Ga4Se3S (P3m1) / PBE+D3(BJ) / ρ_calc 4.768 g/cc / ⟨dNN⟩ 2.445 Å / lattice parameter along the a axis 3.739 Å / lattice constant c 15.76 Å / average Ga-site bond length (4 nearest neighbors) 2.452 Å
thortveitite-type indium disilicate / DFT (r2SCAN) / ρ_calc 4.991 g/cc / ⟨dNN⟩ 1.717 Å / lattice parameter along the a axis 6.657 Å / unit-cell edge length b 8.648 Å / lattice constant c 4.716 Å / β angle of the conventional unit cell 102.8 ° [lab value: density 5112 kg/m³, a = 6.626, b = 8.604, c = 4.707 Å (single crystal, 300 K, single-crystal X-ray diffraction, on the paper's own axes)]